| Formula | Symmetry | Case | lab value | Functional | Remark | Result |
|---|---|---|---|---|---|---|
| Sn$_{3}$PbTe$_{4}$ | Pm$\bar{3}$m | - | - | WC | - | E$_{form}$ -0.33 eV atom⁻¹ |
| YAlN$_{2}$ | P3m1 | +1.5% biaxial strain in the (0001) plane | - | PBEsol+SOC | - | effective mass of electrons 0.24 m_0 |
| MgO | - | +2% biaxial strain in the (111) plane | unstrained MgO (Fm-3m): a = 4.213 Å (bulk), density = 3.58 g/cm³ (Irtran 5) | GGA-PBEsol | - | a 4.256 angstrom; calculated density 3.474 g/cm3; average nearest-neighbour interatomic distance 2.128 angstrom; shortest O nearest-neighbour distance 2.128 angstrom; longest center-to-vertex distance in the O coordination polyhedron 2.128 angstrom; ε$_{⊥}$ (normal to the (111) plane) -0.721 % |
| ZrTiC | R3m | - | - | GGA-PBEsol | - | E$_{form}$ -0.66 eV atom⁻¹ |
| LaAl$_{3}$ | P6$_{3}$/mmc | - | - | GGA-PBE | doubtful | mean density of states in a window of roughly ±0.2 eV centred on E$_{F}$ 0.552 states/eV per atom |
| CaTl$_{3}$ | Pm$\bar{3}$m | on the lattice of LaTl3 | - | GGA-PBEsol | - | mean density of states in a window of roughly ±0.2 eV centred on E$_{F}$ 0.559 states/eV per atom; mean Fermi speed 8.830 10⁵ m/s |
| CaZn2O3 | I4/mmm | - | - | SevenNet-0 (machine-learned potential) | - | average volume per atom 11.5 Å^3/atom |
| HfTiSi | R3m | - | - | PET-OMat-S (machine-learned potential) | - | average volume per atom 19.3 Å^3/atom |
| rocksalt LaTe | - | - | - | GGA-PBEsol | - | dimensionless electron–phonon coupling λ$_{el}$-ph 0.412; 300 K electron mean free path 5.993 nm |
| Ru | Fm$\bar{3}$m | - | Ru (P63/mmc): Young's modulus = 414 GPa (static); Ru (hcp, P63/mmc): shear modulus = 173 GPa (298 K, annealed) | GGA-PBEsol | - | mean density of states in a window of roughly ±0.4 eV centred on E$_{F}$ 1.059 states/eV per atom; G$_{H}$ 205.3 GPa; Young's modulus E in the Hill approximation 513.3 GPa; elastic constant C$_{11}$ 519.7 GPa; elastic constant C$_{12}$ 254.1 GPa; elastic constant C$_{44}$ 274.9 GPa |
| La3ScAs4 | Pm-3m | - | - | GGA-PBEsol | - | average volume per atom 26.7 Å^3/atom |
| zincblende ZnS | F$\bar{4}$3m | - | volume = 19.84 Å³/atom (diffraction) | PET-OMat-S (machine-learned potential) | - | average volume per atom 20.2 Å^3/atom |
| zincblende BP | - | +1.2% biaxial strain in the (001) plane | unstrained BP (zincblende, F-43m): electron mass = 0.67 m_e (300 K) | DFT-LDA | - | effective mass of electrons 0.32 m_0 |
| cubic BAs | F$\bar{4}$3m | - | - | GGA-PBEsol | - | directionally averaged hole effective mass (harmonic mean) 0.233 m_0 |
| PbZnS$_{2}$ | P$\bar{4}$m2 | - | - | GGA-PBEsol | - | calculated density 5.405 g/cm3; average nearest-neighbour interatomic distance 2.471 angstrom; a 4.034 angstrom; c-axis length 6.357 angstrom; mean Pb-site bond distance (CN = 4) 2.811 angstrom |
| w-BN | P63mc | at 7.5 GPa | BN (F-43m) at ambient pressure: volume = 5.91 Å³/atom (diffraction) | GGA-PBEsol | - | average volume per atom 5.8 Å^3/atom |
| NaInSe$_{2}$ | C2/m | - | - | PET-OMAD-S (machine-learned potential) | - | elastic-constant Debye temperature T$_{D}$ 242.8 K |
| SrLaBi | Imm2 | - | - | GGA-PBEsol | - | average volume per atom 35.0 Å^3/atom |
| LiGa | Fd-3m | -3% biaxial strain in the (001) plane | - | GGA-PBE | - | calculated E$_{g}$ 0.00 eV |
| BaPbF4 | P4/mmm | - | - | PET-OMAD-S (machine-learned potential) | - | G$_{H}$ 18.20 GPa; Young's modulus E in the Hill approximation 49.82 GPa; highest Gamma-point phonon wavenumber of the calculated cell 315.4 cm-1; ΔH$_{mix}$ relative to PbF$_{2}$ (Fm$\bar{3}$m) and BaF$_{2}$ (Fm$\bar{3}$m) 3.265 meV per atom; polycrystalline Poisson's ratio ν (Hill average) 0.368; polycrystalline longitudinal sound velocity 3.698 km/s |
| HfO$_{2}$ | I4$_{1}$/amd | on the lattice of TiO2 | unstrained HfO2 (amorphous): band gap = 5.7 eV (electron energy loss spectroscopy) | HSE06 hybrid DFT | - | calculated E$_{g}$ 6.14 eV |
| hcp Re | P6$_{3}$/mmc | -2.4% biaxial strain in the (0001) plane | - | GGA-PBE | doubtful | mean Fermi speed 5.713 10⁵ m/s |
| fluorite-type NiSi$_{2}$ | - | at 4 GPa | NiSi2 (Fm-3m) at ambient pressure: volume = 13.17 Å³/atom (diffraction) | GFN1-xTB (tight binding) | - | average volume per atom 14.4 Å^3/atom |
| ordered Mg$_{0.5}$Hg$_{0.5}$S | P$\bar{4}$m2 | - | - | RPBE+SOC | - | effective mass of electrons 0.17 m_0 |